| formula | symmetry | case | theory | remark | result | observed |
|---|---|---|---|---|---|---|
| InFeO3 | R-3c, no. 167 | on the lattice of InAlO3 | LDA | - | density of states within about 0.2 eV of the Fermi level 0.626 states/eV per atom; spin polarisation near the Fermi level -44.96 %; largest spin moment on one atom 1.655 μB | - |
| AlB5N6 | Cm, no. 8 | -1.2% biaxial strain in the (100) plane | PET-MAD-S 1.6 (machine-learned potential) | - | energy relative to the unstrained cell 4.671 meV/atom; mean in-plane stress, positive in tension -9.593 GPa | - |
| Ba2ScTaO6 | Pmm2, no. 25 | -3% uniaxial strain along [100] | rSCAN | doubtful | hole mass (harmonic mean over directions) 1.642 m_e | - |
| rutile HfO2 | - | - | GW (G0W0 from PBE) | - | calculated smallest direct gap 5.542 eV | HfO2 (monoclinic, P21/c): smallest direct gap = 5.61 eV (powder, 300 K, diffuse reflectance) |
| InGaAl2N4 | P3m1, no. 156 | - | PBE | - | lowest optical phonon at the zone centre (negative if imaginary) 83.20 cm⁻¹ | - |
| anti-CdI2-type Ti2O | - | -4.5% biaxial strain in the (0001) plane | PBE | - | lowest optical phonon at the zone centre (negative if imaginary) 165.0 cm⁻¹ | - |
| MgZnSe2 | Fd-3m, no. 227 | - | PBEsol | - | mean electron effective mass 0.22 m_e | - |
| PbTi2ZrO6 | R32, no. 155 | - | PBEsol | - | net magnetic moment 0.18 μB/atom | - |
| InGa3B4O12 | R32, no. 155 | - | MACE-MPA-0 (machine-learned potential) | - | formation energy -2.24 eV/atom | - |
| Al2NP | P-6m2 | - | PBE+D3(BJ) | - | formation energy 0.18 eV/atom | - |
| Ba2ZrTiO6 | P4/mmm | - | SevenNet-l3i5 (machine-learned potential) | without LO-TO splitting | highest zone-center phonon frequency 668 cm-1 | - |
| TiMo | Cmmm, no. 65 | - | PBE | - | volume 16.0 Å³/atom | - |
| γ-VH2 | - | - | PBE | - | density of states within about 0.4 eV of the Fermi level 0.514 states/eV per atom; highest zone-centre vibration of the computed cell 1414 cm⁻¹ | - |
| InGa4AlP6 | Cm, no. 8 | - | PBEsol | - | mean electron effective mass 0.22 m_e | - |
| WP | P-6m2, no. 187 | - | PBE | - | elastic constant C13 172.5 GPa; elastic constant C33 513.9 GPa; elastic constant C44 173.9 GPa | - |
| BaAg2Pb | R-3m | -1% uniaxial strain along [0001] | PBE | - | calculated band gap 0.00 eV | - |
| NbW3Mo2 | Amm2, no. 38 | - | rSCAN | - | density of states within about 0.2 eV of the Fermi level 0.425 states/eV per atom | - |
| Ba3Zr2HfO9 | P-3m1 | - | SevenNet-l3i5 (machine-learned potential) | - | shear modulus (Hill average) 91.45 GPa; Young's modulus (Hill average) 228.4 GPa; elastic constant C11 269.6 GPa; elastic constant C12 88.46 GPa; elastic constant C13 96.89 GPa; elastic constant C33 260.8 GPa | - |
| AgCrF3 | I4/mcm, no. 140 | spins ferromagnetic | LDA | - | volume 12.1 Å³/atom | - |
| CaSnBi2 | P4/mmm, no. 123 | - | AM05 | doubtful | mean Fermi velocity 8.155 10⁵ m/s | - |
| BaIn4Ge3 | P4/mmm, no. 123 | - | LDA | - | formation energy -0.18 eV/atom | - |
| In2GaSb3 | P-3m1 | - | PBE | - | density of states within about 0.2 eV of the Fermi level 0.621 states/eV per atom | - |
| O2-LiCoO2 | P6_3mc, no. 186 | -0.75% biaxial strain in the (0001) plane | PBEsol | - | lattice constant a 2.780 Å; lattice constant c 9.419 Å; density 5.154 g/cm³; mean distance to the nearest neighbour 1.937 Å; shortest distance from Co to its first shell of neighbours 1.901 Å; longest distance from Co to its first shell of neighbours 1.902 Å | unstrained LiCoO2 (O2, P63mc): a = 2.806, c = 9.52 Å; unstrained LiCoO2 (layered rhombohedral, R-3m): density = 5.05 g/cm³ |
| TaNb6C7 | R-3m, no. 166 | - | PET-MAD-S 1.6 (machine-learned potential) | without LO-TO splitting | highest zone-center phonon frequency 581 cm-1 | - |